- Ga4 Sr1 (space group Fmmm): BEEF-vdW average volume per atom 22.3 Å^3/atom; vs experiment: Ga4 Sr1 (I4/mmm): volume = 21.19 Å³/atom (diffraction)
- Ag1 Ir2 Zn4 (space group Cmmm): DFT (r2SCAN) electron-phonon mass enhancement parameter λ 0.178, mean free path of electrons at 300 K 23.89 nm
- YScO3 (space group Imma), at 5 GPa: DFT-PBEsol average volume per atom 12.0 Å^3/atom
- CuC2N3 (space group Cmcm): rVV10 electron effective mass m* 0.38 m_0
- Be1 Cd2 Te3 (space group P3m1): hybrid DFT (HSE06) theoretical minimum direct energy gap 1.950 eV
- Br6 Cd1 Cs1 In1 (space group P312): DFT-PBEsol (remark: doubtful) hole conductivity effective mass (directional harmonic mean) 2.328 m_0
- Co4 Ni2 Pt3 (space group C2/m): PET-OMat-S (machine-learned potential) transverse wave speed cT in a polycrystalline solid 2.689 km s⁻¹, Debye temperature from elastic constants 382.4 K
- Mo1 N6 Ti5 (space group P4/mmm): r2SCAN+SOC average volume per atom 9.6 Å^3/atom
- B2 C2 La1 (space group P4/mbm): SCAN average volume per atom 11.5 Å^3/atom; vs experiment: volume = 11.55 Å³/atom (diffraction)
- Br2 H4 Mo1 Rb2 (space group I4/mmm): r2SCAN+rVV10 magnetization M 0.22 μ_B/atom
- Li2MgHgBi2 (space group P-4m2): SOGGA formation energy -0.27 eV per atom
- Bi1 Br1 Ca2 (space group R-3m), +2% uniaxial strain along [0001], other dimensions held: DFT (LDA) (remark: without LO-TO splitting) highest optical phonon frequency at Γ 210 cm-1